Simulation summary

Measurements on NaTaO3 (orthorhombic perovskite, Pnma) find a formation enthalpy of -1378 kJ/mol, or -2.856 eV/atom (powder, 298 K, oxide melt solution calorimetry with thermochemical cycle).
Q: What does DFT-HSE06 give for NaTaO3 (space group Cmcm)?
A: The enthalpy of formation is -2.65 eV atom⁻¹.

Task: estimate the PBEsol+DMFT at 600 K with U = 6.4 eV result for K2CrCl4 (potassium tetrachlorochromate(II)) (space group P4/mmm, No. 123) (u: 6.4, double counting: following, kelvin: 600).
Answer: percentage of magnetic-ion-derived states at the poorer edge of the DMFT gap Eg, reported as 0 if Eg is zero or set by a wide band 72 %

Task: estimate the DFT-r2SCAN result for CsPtPb4 (space group I4/mcm).
Answer: enthalpy of formation -0.28 eV atom⁻¹

Task: estimate the r2SCAN+U result for NiNbF6 (space group P-1, No. 2).
Answer: atomic volume 13.3 Å³/atom

Task: estimate the DFT-r2SCAN result for Mn2O3 (space group Im-3).
Answer: total magnetic moment per atom 1.10 μB/atom

Task: estimate the r2SCAN+U result for Fe8Si3O16 (space group P1, No. 1).
Answer: atomic volume 10.3 Å³/atom

Q: What does DFT-HSE06 give for Lu5Ag3F18 (space group P-6)?
A: The enthalpy of formation is -3.49 eV atom⁻¹.

Q: What does r2SCAN+rVV10 give for Cu3Mn2O5F (space group Cm, No. 8)?
A: The mass per unit volume is 5.69 g cm⁻³, the E_coh is 4.54 eV atom⁻¹ and the DOS at EF is 0.315 per eV per atom.

Task: estimate the DFT-PBE result for ordered Cs0.75Li0.25Pb (space group Cmcm, No. 63).
Answer: mass per unit volume 5.21 g cm⁻³, E_hull (compound itself excluded from the hull) 21 meV per atom and E_coh 2.19 eV atom⁻¹

Task: estimate the r2SCAN+rVV10 result for Sr2Ca3B3N6 (space group Fmmm, No. 69).
Answer: total magnetic moment per atom 0.00 μB/atom

Measurements on GeO2 (P42/mnm) find a volume of 9.20 Å³/atom (diffraction).
Q: What does DFT-r2SCAN give for alpha-cristobalite germanium dioxide (space group P41212, No. 92)?
A: The atomic volume is 14.7 Å³/atom.

Q: What does r2SCAN+rVV10 give for KTlSe2 (space group I-4m2, No. 119)?
A: The enthalpy of formation is -0.76 eV atom⁻¹.